Computed values

We ran PBEsol on PbLiCsSe2 [C2/m] and found that its V/N is 33.7 Å^3/atom.
In the lab, Ta2O5 (Pmmm) shows a volume of 12.73 Å³/atom (diffraction). When tantalum pentoxide (Ta2O5) [Pbam] is calculated with MACE-MPA-0 (machine-learned potential), the V/N is 17.4 Å^3/atom.
When PtZr2GeSi [C2/m] is calculated with r2SCAN, the V/N is 17.5 Å^3/atom.
When ordered VZn1.5Hg0.5Ga [Fmmm] is calculated with r2SCAN+SOC, the V/N is 14.7 Å^3/atom.
When Sn2ZnNiPt2La3 [Amm2] is calculated with r2SCAN, the V/N is 22.7 Å^3/atom.
We ran r2SCAN on ordered Nb0.75Ta0.25 [Fmmm] and found that its V/N is 18.0 Å^3/atom.
When lithium metathiogermanate (Li2GeS3) [Imm2] is calculated with PBEsol+D3(BJ), the V/N is 19.3 Å^3/atom.
When ordered Ta1.5Nb0.5Au [Fmm2] is calculated with PBEsol, the V/N is 18.0 Å^3/atom.
When Pt4Ta3HfSi4 [Pm] is calculated with r2SCAN, the V/N is 15.3 Å^3/atom.
When Au8Cu [I4/mmm] is calculated with r2SCAN, the V/N is 16.9 Å^3/atom.
When FeBiSbF8 [Cm] is calculated with HSE06, the V/N is 15.1 Å^3/atom.
We ran PBEsol on Cu3Pt3Co [R3m] and found that its V/N is 13.1 Å^3/atom.
When ThK4Se4 [P-1] is calculated with SevenNet-0 (machine-learned potential), the V/N is 37.9 Å^3/atom.
When ordered Cd0.8Zn0.2S0.8Te0.2 [R3m] is calculated with PBEsol, the V/N is 25.2 Å^3/atom.
When La5TlSe3S [Cm] is calculated with PBEsol, the V/N is 28.0 Å^3/atom.
We ran r2SCAN on SnAu2Sb [R-3m] and found that its V/N is 23.1 Å^3/atom.
We ran TPSS on VSc2AsO8 [I-4m2] and found that its V/N is 11.9 Å^3/atom.
When Ti3Pb2O8 [C2/m] is calculated with HSE06, the V/N is 14.2 Å^3/atom.
We ran HSE06+D3 on ScPoBr [Pmmn] and found that its V/N is 31.7 Å^3/atom.
When PdCs2Te2 [Pbam] is calculated with AM05, the V/N is 37.9 Å^3/atom.
When HgPb4SnSe6 [C2] is calculated with PET-MAD-S 1.6 (machine-learned potential), the V/N is 28.4 Å^3/atom.
When Hg6AsP3Cl4 [P1] is calculated with r2SCAN+D3(BJ), the V/N is 27.2 Å^3/atom.
We ran HSE06 on ordered Zn0.75Cd0.25S0.25Te0.75 [R3m] and found that its V/N is 28.0 Å^3/atom.
When MgCa2Te3 [Immm] is calculated with r2SCAN, the V/N is 30.5 Å^3/atom.